DFT results

- monoclinic platinum aluminum tin germanide (Pt$_{8}$AlSnGe$_{6}$) (space group Pm): r2SCAN ΔE$_{f}$ -0.55 eV/atom
- orthorhombic La$_{11}$LuRu$_{36}$Si$_{23}$C (space group Amm2): r2SCAN ΔE$_{f}$ -0.65 eV/atom
- hexagonal yttrium technetium boride (YTc$_{3}$B$_{2}$) (space group P6/mmm): r2SCAN ΔE$_{f}$ -0.31 eV/atom
- tetragonal titanium zinc antimonide (TiZnSb) (space group P4/nmm): r2SCAN ΔE$_{f}$ -0.41 eV/atom
- monoclinic Zr$_{2}$N$_{2}$Te (space group C2/c): r2SCAN ΔE$_{f}$ -1.65 eV/atom
- cubic strontium nitrate (space group Pa$\bar{3}$): r2SCAN ΔE$_{f}$ -1.17 eV/atom; vs lab value: formation enthalpy = -975.9 kJ/mol (298 K)
- monoclinic europium mercury gallium phosphide (EuHg$_{7}$GaP$_{15}$) (space group Cm): r2SCAN+rVV10 ΔE$_{f}$ -0.05 eV/atom
- monoclinic BaTiSiO$_{5}$ (space group C2/c): HSE06 ΔE$_{f}$ -3.09 eV/atom
- monoclinic Cu$_{2}$BeSiSe$_{2}$S$_{2}$ (space group Pc): HSE06 ΔE$_{f}$ -0.65 eV/atom
- monoclinic magnesium manganese titanium nitride (Mg$_{3}$Mn$_{2}$Ti$_{5}$N$_{10}$) (space group Cm): r2SCAN ΔE$_{f}$ -1.44 eV/atom
- orthorhombic silicon carbide (space group Aem2): HSE06 ΔE$_{f}$ -0.16 eV/atom; vs lab value: SiC (β, cubic, F-43m): formation enthalpy = -65 kJ/mol (298 K)
- tetragonal BaPbTeIF (space group P4/nmm): optB86b-vdW ΔE$_{f}$ -1.94 eV/atom
- triclinic potassium trifluorostannate(II) (space group P$\bar{1}$): r2SCAN+rVV10 ΔE$_{f}$ -2.75 eV/atom
- Cs2AgScF6 (space group Fm-3m): r2SCAN+rVV10 ΔE$_{f}$ -3.27 eV/atom
- alpha-cesium molybdate: r2SCAN ΔE$_{f}$ -2.29 eV/atom; vs lab value: formation enthalpy = -1514 kJ/mol (298.15 K, solution calorimetry)
- orthorhombic CsV$_{7}$Cr$_{2}$Sn$_{7}$Sb$_{4}$ (space group Cmmm): r2SCAN+rVV10 ΔE$_{f}$ -0.17 eV/atom
- tetragonal V-Ni-Pt compound VNiPt$_{2}$ (space group I4/mmm): r2SCAN ΔE$_{f}$ -0.47 eV/atom
- thiospinel CuTi2S4 (space group Fd-3m): r2SCAN ΔE$_{f}$ -1.36 eV/atom
- V15RhB16 (space group Pmm2): r2SCAN ΔE$_{f}$ -0.86 eV/atom
- orthorhombic strontium pyrotantalate (space group Cmc2$_{1}$): r2SCAN ΔE$_{f}$ -3.33 eV/atom
- Na8Au2Te5Cl30 (space group P-1): r2SCAN+rVV10 ΔE$_{f}$ -1.20 eV/atom
- monoclinic lithium hafnate (space group C2/m): r2SCAN ΔE$_{f}$ -2.97 eV/atom; vs lab value: Li2HfO3 (monoclinic, C2/c): formation enthalpy = -1774 kJ/mol (298 K)
- La2Zn2SbAsO2 (space group R3m): HSE06 ΔE$_{f}$ -1.88 eV/atom
- tetragonal Pt-Al-Pb compound Pt$_{6}$AlPb (space group I4/mmm): r2SCAN ΔE$_{f}$ -0.38 eV/atom